crystal & symmetry & system & method & remark & result & measured \\
\hline
zinc blende SiGe & - & - & r²SCAN & - & bulk modulus 85 GPa & - \\
CuAu-I AlGaAs$_{2}$ & - & +3% equibiaxial strain in (110) & PBE+D3 & - & volume 24.0 Å³/atom & - \\
orthorhombic Ba$_{2}$ZrRuO$_{6}$ & Cmmm, No. 65 & keeping the Ba$_{2}$TiRuO$_{6}$ lattice & PBE & - & mean distance to the nearest neighbour 2.156 Å; mean distance from the Zr site to its 6 nearest neighbours 2.028 Å & - \\
HfSnSe$_{2}$S$_{2}$ & - & two-dimensional crystal, uniaxially strained in-plane by +1.6%, normal to a shortest lattice vector, remaining dimensions unchanged & LDA (VWN) & - & calculated band gap 0.00 eV & - \\
trigonal ScTaS$_{2}$ & P-3m1, No. 164 & - & PBE & - & lowest optical phonon at the zone centre (negative if imaginary) 173.1 cm⁻¹ & - \\
Pt3Ni5Ge3Si5 & Pm & +0.5% biaxial strain in the (001) plane & PBEsol & - & lattice constant a 5.362 Å; lattice constant b 3.495 Å; lattice constant c 11.60 Å; density 9.447 g/cm³; mean distance to the nearest neighbour 2.344 Å; shortest distance from Ni to its first shell of neighbours 2.240 Å & - \\
BN & F-43m & +2% biaxial strain in the (001) plane & LDA & - & mean electronic relative permittivity 4.580; long-wavelength refractive index (mean over directions) 2.140; birefringence (extraordinary less ordinary index) -0.030 & unstrained BN (F-43m): refractive index = 2.1 (300 K, infrared); unstrained BN (hexagonal layered (hBN), P63/mmc): size of the birefringence = 0.9 (single crystal, at 250 nm, optically negative, imaging spectroscopic ellipsometry); unstrained BN (zincblende, F-43m): electronic permittivity = 4.5 \\
Cu3Au-type Ag$_{3}$Au & - & - & LDA & - & elastic constant C44 57.81 GPa; Poisson's ratio (Hill average) 0.383; longitudinal speed of sound in a polycrystal 3.906 km/s; transverse speed of sound in a polycrystal 1.701 km/s; elastic Debye temperature 226.2 K & - \\
YGa4N5 & C2/m & - & r²SCAN & doubtful & hole mass (harmonic mean over directions) 0.705 m_e & - \\
trigonal Ce$_{2}$ZrO$_{6}$ & P-3m1, No. 164 & - & PBE & without LO-TO splitting & highest zone-center phonon frequency 544 cm-1 & - \\
orthorhombic BaSrRu$_{2}$O$_{6}$ & Amm2, No. 38 & - & PBEsol & - & lattice constant a 7.454 Å; lattice constant b 3.242 Å; lattice constant c 10.30 Å; density 6.980 g/cm³; mean distance to the nearest neighbour 2.105 Å; shortest distance from Ru to its first shell of neighbours 1.930 Å & - \\
orthorhombic zinc germanium nitride & - & - & PBEsol & - & lowest optical phonon at the zone centre (negative if imaginary) 125.7 cm⁻¹; mean electronic relative permittivity 6.013; long-wavelength refractive index (mean over directions) 2.452 & ZnGeN2 (Pna21): refractive index = 2.34 (film, at 632.8 nm, in the basal plane, TM guided mode, assumed to be n_y) \\
monoclinic AuTeI & P2$_{1}$/c, No. 14 & - & PBE+D3(BJ) & - & lattice constant a 7.081 Å; lattice constant b 7.533 Å; lattice constant c 7.436 Å; density 7.857 g/cm³; mean distance to the nearest neighbour 2.686 Å; β of the conventional cell 105.8 ° & a = 7.313, b = 7.624, c = 7.255 Å (crystal structure determination, on the paper's own axes) \\
Ga4AsSb3 & Amm2 & +1% uniaxial strain along [010] & SevenNet-0+D3(BJ) (machine-learned potential) & - & energy relative to the unstrained cell 0.367 meV/atom; uniaxial stress, positive in tension 0.443 GPa & - \\
low-temperature lithium arsenate & - & uniaxial strain ∥ [001]: -1.2% & optB88-vdW & doubtful & hole mass (harmonic mean over directions) 2.889 m_e & - \\
cubic SnIn & Fd-3m, No. 227 & - & MACE-MPA-0 (machine-learned potential) & - & volume 27.4 Å³/atom & - \\
Sn2LaTaO6 & C2/m & - & PBE & - & volume 16.0 Å³/atom & - \\
tetragonal PdAuAg$_{6}$ & P4/mmm, No. 123 & uniaxial strain ∥ [001]: -2% & r²SCAN & - & volume 16.9 Å³/atom & - \\
tetragonal LiMg$_{6}$MnO$_{8}$ & P4/mmm, No. 123 & -2% equibiaxial strain in (100) & PBEsol & - & lattice constant c 8.231 Å; density 3.869 g/cm³; mean distance to the nearest neighbour 1.988 Å; shortest distance from Li to its first shell of neighbours 2.056 Å; longest distance from Li to its first shell of neighbours 2.224 Å; strain normal to the (100) plane 1.423 % & - \\
Hf$_{2}$SrBaO$_{6}$ & Fm$\bar{3}$m & - & r²SCAN & - & calculated band gap 4.15 eV & - \\
InB3Sb4 & P-43m & - & PBEsol & - & bulk modulus 79 GPa & - \\
rhombohedral thallium bismuth sulfide & R-3m, No. 166 & at p = 1 GPa & PBE0@PBE & - & calculated smallest direct gap 1.300 eV & TlBiS2 (R-3m) at ambient pressure: band gap = 0.4 eV \\
hexagonal zinc selenide & - & -1.5% equibiaxial strain in (0001) & PET-MAD-S 1.6 (machine-learned potential) & - & energy relative to the unstrained cell 4.084 meV/atom; mean in-plane stress, positive in tension -1.961 GPa & - \\
trigonal Ga$_{8}$Se$_{7}$S & P3m1, No. 156 & at p = 0.5 GPa & PET-OMAD-S+D3(BJ) (machine-learned potential) & - & volume 22.2 Å³/atom & - \\
tetragonal barium pernitride & I4/mmm, No. 139 & - & PBEsol & - & density 5.160 g/cm³; mean distance to the nearest neighbour 1.709 Å; lattice constant a 4.032 Å; lattice constant c 6.546 Å; mean distance from the Ba site to its 10 nearest neighbours 2.865 Å & - \\
trigonal Hf$_{5}$S$_{6}$Se$_{4}$ & P-3m1, No. 164 & ordered, space group P-3m1, 20% unlike pairs & PBE+D3(BJ) & - & density 6.862 g/cm³; mean distance to the nearest neighbour 2.584 Å; lattice constant a 3.650 Å; lattice constant c 29.38 Å & - \\
thallium(I) selenide & - & two-dimensional crystal & r²SCAN & - & mean in-plane Young's modulus of the sheet 11.67 N/m & - \\
orthorhombic lanthanum niobate & Pmc2$_{1}$, No. 26 & - & MACE-MPA-0 (machine-learned potential) & - & formation energy -3.18 eV/atom & - \\
Sn4GeS5Se5 & P3m1 & - & PET-OMat-S+D3(BJ) (machine-learned potential) & - & volume 23.5 Å³/atom & - \\
tungsten disulfide & - & two-dimensional crystal, biaxial in-plane strain ε = +1.5% & PET-OMAD-S (machine-learned potential) & - & energy relative to the unstrained cell 7.413 meV/atom; mean in-plane stress, positive in tension 2.675 N/m & - \\
P2Se5 & Fdd2 & - & LDA & - & hole mass (harmonic mean over directions) 0.853 m_e & - \\
WSSe & - & two-dimensional crystal & HSE06 & - & calculated smallest direct gap 2.457 eV & - \\